formula & space group & case & theory & remark & result & expt. \\
\hline
BaInAlO4 & I4mm & - & SCAN+rVV10 & - & cell volume per atom 12.9 Å³ per atom & - \\
rhombohedral TiZr$_{3}$HfO$_{10}$ & R3m & - & HSE & - & calculated energy gap 3.59 eV & - \\
galena (lead sulphide) & Fm$\bar{3}$m & +1% isotropic strain within the (110) plane & GW (G0W0 from PBE) & - & calculated minimum direct energy gap 0.797 eV & unstrained PbS (rocksalt, Fm-3m): smallest direct gap = 0.41 eV (300 K) \\
orthorhombic ZnRh$_{2}$Hf$_{2}$ & Immm & in the Hf$_{2}$Co$_{2}$Zn lattice & PBEsol+DMFT & - & calculated energy gap 0.00 eV & - \\
W2RuPt & P4/mmm & on the lattice of W2RuNi & r2SCAN-L & - & calculated energy gap 0.00 eV & - \\
cubic PbPd$_{7}$ & Fm$\bar{3}$m & - & DFT-LDA & - & DOS within ~0.2 eV of E$_{F}$ 1.226 states/eV per atom; G$_{VRH}$ 47.80 GPa; E$_{Hill}$ 132.9 GPa; C11 234.5 GPa; C12 184.6 GPa; C44 73.76 GPa & - \\
SmPd3B & Pm-3m & - & GGA-PBEsol & - & formation energy from the elements -0.50 eV/atom & - \\
rhombohedral OsBaF$_{6}$ & R$\bar{3}$ & - & SevenNet-l3i5 (machine-learned potential) & - & formation energy from the elements -2.62 eV/atom & - \\
beta-SnS & Cmcm & - & HSE & - & cell volume per atom 24.5 Å³ per atom & SnS (Pnma): volume = 24.31 Å³/atom (diffraction) \\
monoclinic Al$_{6}$Rh$_{3}$Ni$_{2}$Co & Pm & - & r2SCAN+rVV10 & doubtful: it includes the strain energy of another functional's geometry & formation energy from the elements -0.87 eV/atom & - \\
tetragonal Ga$_{2}$In$_{3}$As$_{3}$Sb$_{2}$ & I$\bar{4}$m2 & - & r²SCAN & - & formation energy from the elements -0.30 eV/atom & - \\
orthorhombic BiNS$_{2}$F$_{6}$ & Cmmm & sheared by +0.75% between the [100] and [010] axes & PBEsol+D3 & doubtful & CBM effective mass 1.31 mₑ & - \\
Hf2NbWC4 & C2/m & - & DFT-LDA & - & DOS within ~0.2 eV of E$_{F}$ 0.324 states/eV per atom & - \\
orthorhombic Ni$_{7}$FeB$_{4}$ & Cmm2 & sheared by +1.5% between the [001] and [010] axes & HSE12 & - & DOS within ~0.4 eV of E$_{F}$ 0.202 states/eV per atom; spin polarization near the Fermi level -12.26 %; maximum atom-resolved spin moment 3.138 μ_B & - \\
Mg4HfAg5 & P4/mmm & - & PET-OMat-S (machine-learned potential) & without LO-TO splitting & top zone-centre optical mode 228 cm⁻¹ & - \\
orthorhombic GaMnV$_{2}$ & Ama2 & - & TASK & - & calculated energy gap 0.00 eV & - \\